DFT results

[PET-OMat-S (machine-learned potential)] Cd₃Zn₄SSe₆ in Cm, #8: average volume per atom = 25.6 Å3/atom
[PET-OMat-S (machine-learned potential)] Cs₂NiBrCl₅ in I4mm, #107: average volume per atom = 32.2 Å3/atom
[DFT-r2SCAN] Ti₂Pd₃NiGe₃ in Amm2, #38, under biaxial strain of -0.75% in the (001) plane: average volume per atom = 15.0 Å3/atom
[DFT-HSE06] TaMoCo8Al2 in P3m1 (remark: doubtful): average volume per atom = 13.0 Å3/atom
[DFT-PBEsol] TaTi₂Mo₃ in I4/mmm, #139: average volume per atom = 15.7 Å3/atom
[DFT-r2SCAN] Hf₃Zr₃PtSb₂ in P6̄2m, #189: average volume per atom = 21.5 Å3/atom
[MACE-MPA-0 (machine-learned potential)] Fe3Co3Pd2 in P4mm, at 12 GPa: average volume per atom = 11.9 Å3/atom
[PET-OMat-S (machine-learned potential)] ZnFeIr2 in Fm-3m: average volume per atom = 13.7 Å3/atom
[TM] CsGdO2 in P63/mmc: average volume per atom = 18.9 Å3/atom
[DFT-r2SCAN] Pb3Sn3S4Se2 in P3m1 (remark: doubtful: the cells may differ in a second way, such as a distortion that only some of them made, so their differences needn't come from the stated change): average volume per atom = 26.7 Å3/atom
[HSE06+D3(BJ)] C₁₀H₈Br₂Cl₂N₂Pt in P1̄, #2, at p = 4 GPa: average volume per atom = 10.8 Å3/atom; vs experimental value: C10H8Br2Cl2N2Pt (P-1) at ambient pressure: volume = 13.07 Å³/atom (150 K, diffraction)
[DFT-HSE06] HgS in R3m, #160: average volume per atom = 26.1 Å3/atom; vs experimental value: HgS (F-43m): volume = 25.05 Å³/atom (diffraction)
[PET-OMat-S (machine-learned potential)] AgPAsN in I2₁2₁2₁, #24: average volume per atom = 17.2 Å3/atom
[SevenNet-l3i5 (machine-learned potential)] Ni₃Li in I4/mmm, #139: average volume per atom = 10.8 Å3/atom
[DFT-PBEsol] full-Heusler Ni₂MnSb: average volume per atom = 13.3 Å3/atom; vs experimental value: volume = 13.50 Å³/atom (diffraction)
[DFT-r2SCAN] Sn₃SeTe₂ in C2/c, #15, under biaxial strain of -2.4% in the (001) plane: average volume per atom = 29.9 Å3/atom
[PET-OMat-S (machine-learned potential)] Cu₄As₆N₁₂O in I4̄3m, #217: average volume per atom = 13.2 Å3/atom
[DFT-PBEsol] Ti₂InN MAX phase, under biaxial strain of +0.8% in the (101̄0) plane: average volume per atom = 14.2 Å3/atom
[DFT-PBEsol] HfPSe in Immm, #71: average volume per atom = 18.3 Å3/atom
[DFT-PBEsol] theta-Ni₂Si: average volume per atom = 10.6 Å3/atom; vs experimental value: volume = 10.22 Å³/atom (diffraction)
[SevenNet-0 (machine-learned potential)] Mn2NiIn3 in P4/mmm: average volume per atom = 17.3 Å3/atom
[rVV10] Mn₂Rh₃Ge in P3̄m1, #164, at p = 6 GPa: average volume per atom = 13.9 Å3/atom
[vdW-DF2] Sn₄Ge₂S₃Te₃ in P2/m, #10: average volume per atom = 31.3 Å3/atom
[DFT-r2SCAN] TaMoRuIr₅ in Pmm2, #25: average volume per atom = 14.6 Å3/atom